{"formula": "orthorhombic MoW₃Te₈", "sg": "Pmm2", "xc": "HSE06", "calculated Eg (direct) [eV]": 1.195}
{"formula": "HgZnSe2", "sg": "P3m1", "xc": "Stillinger-Weber (force field)", "K0 [GPa]": 59}
{"formula": "Ga4AlN5", "sg": "I-4m2", "xc": "LDA", "electron effective mass [m_0]": 0.21}
{"formula": "TaNb3AsP3", "sg": "Cm", "case": "+3% biaxial strain in the (001) plane", "xc": "CHGNet 0.3.0 (machine-learned potential)", "V/N [Å³ per atom]": 17}
{"formula": "cubic ZrBaO₃", "sg": "Pm3̄m", "case": "+2.4% strain along [111], no Poisson relaxation", "xc": "PBE0@PBE", "calculated Eg (direct) [eV]": 5.885, "experimental value": "unstrained ZrBaO3 (cubic perovskite, Pm-3m): smallest direct gap 5.3 eV (Γ-Γ)"}
{"formula": "monoclinic RuNiY₂O₆", "sg": "P2₁/c", "xc": "PBE+U", "lattice constant a [Å]": 5.294, "b [Å]": 5.724, "length of lattice vector c [Å]": 9.271, "β angle of the conventional unit cell [degrees]": 124.8}
{"formula": "rhombohedral ZrMnO₃", "sg": "R3c", "xc": "rigid-ion Morse (force field)", "remark": "not the ground state", "modulus of rigidity (Hill average) [GPa]": 93.08, "Young's modulus (Voigt–Reuss–Hill average) [GPa]": 237.5, "C11 [GPa]": 288.1, "C12 [GPa]": 108.0, "C13 [GPa]": 132.5, "C33 [GPa]": 266.6}
{"formula": "hexagonal In₇Sb", "sg": "P6̄m2", "xc": "GGA-PBEsol", "mass density [g cm⁻³]": 7.496, "mean NN distance [Å]": 3.274, "lattice constant a [Å]": 6.561, "length of lattice vector c [Å]": 5.499, "average Sb-site bond length (12 nearest neighbors) [Å]": 3.308}
{"formula": "Lu2CoTiO6", "sg": "Fm-3m", "xc": "rev-vdW-DF2+U", "magnetic moment per atom [μB/atom]": 0.1}
{"formula": "tetragonal Sc₃Si₆N₁₁", "sg": "P4bm", "case": "at the lattice parameters of Y₃Si₆N₁₁", "xc": "r2SCANh", "calculated Eg (direct) [eV]": 3.718}
{"formula": "BiTaF8", "sg": "Cmmm", "case": "at 1.5 GPa", "xc": "PBE+D3(BJ)", "V/N [Å³ per atom]": 14}
{"formula": "monoclinic WPdSe₄", "sg": "P2/m", "xc": "vdW-DF-cx", "E_f [eV per atom]": -0.2}
{"formula": "tetragonal SnTiSrPbO₆", "sg": "P4/mmm", "xc": "SevenNet-0 (machine-learned potential)", "lowest ω_opt(Γ) (< 0 if imaginary) [cm-1]": -218.8}
{"formula": "orthorhombic NbZrN₂", "sg": "Imma", "xc": "GGA-PBEsol", "remark": "doubtful", "total-energy difference E − E(ordered P4/mmm) [meV atom⁻¹]": -12.64}
{"formula": "SnGe5", "sg": "Imm2", "case": "+2.4% biaxial strain in the (100) plane", "xc": "GGA-PBE", "density of states within about 0.2 eV of the Fermi energy [states/eV per atom]": 0.056}
{"formula": "trigonal Se", "case": "uniaxial strain ε = +1% along [112̄0]", "xc": "MACE-MPA-0+D3(BJ) (machine-learned potential)", "E_strained − E_unstrained [meV atom⁻¹]": 0.112, "uniaxial stress (+ tensile, − compressive) [GPa]": 0.130}
{"formula": "rhombohedral CaCl₂", "sg": "R3̄m", "xc": "HSE06@PBE", "calculated Eg (direct) [eV]": 6.870, "experimental value": "CaCl2 (Pnnm): band gap 10.5 eV (single crystal, XPS and quantum yield)"}
{"formula": "orthorhombic SnCoLu", "sg": "Pnma", "xc": "GGA-PBE", "magnetic moment per atom [μB/atom]": 0.0}
{"formula": "monoclinic GaIn₄P₄As", "sg": "Cm", "xc": "HSE06@PBE", "remark": "doubtful: the k-mesh, or the interpolation on it, may be too coarse", "calculated energy band gap [eV]": 1.2}
{"formula": "TiTaC2", "sg": "R-3m", "case": "-1.5% biaxial strain in the (0001) plane", "xc": "GGA-PBEsol", "lattice constant a [Å]": 3.051, "length of lattice vector c [Å]": 15.26, "mass density [g cm⁻³]": 10.24, "mean NN distance [Å]": 2.164, "shortest Ti–neighbor distance in the first coordination shell [Å]": 2.156, "largest Ti–ligand distance in the first coordination shell [Å]": 2.156}
{"formula": "hexagonal Pt₅Nd", "sg": "P6/mmm", "case": "uniaxial strain ε = -1% along [0001]", "xc": "SevenNet-l3i5 (machine-learned potential)", "V/N [Å³ per atom]": 19, "experimental value": "unstrained Pt5Nd (P6/mmm): volume 18.12 Å³/atom (diffraction)"}
{"formula": "Ga5P2As3", "sg": "R3m", "case": "-4.5% biaxial strain in the (0001) plane", "xc": "LDA", "calculated Eg (direct) [eV]": 0.672, "experimental value": "unstrained GaAs0.6P0.4 (alloy, F-43m): band gap 1.91 eV (300 K)"}
{"formula": "hexagonal TiSiO₄", "sg": "P6₃mc", "case": "+0.5% biaxial strain parallel to (0001)", "xc": "HSE06", "calculated energy band gap [eV]": 5.8}
{"formula": "211 MAX phase AlZr₂C", "case": "-3% biaxial strain parallel to (0001)", "xc": "LDA", "density of states within about 0.2 eV of the Fermi energy [states/eV per atom]": 0.409}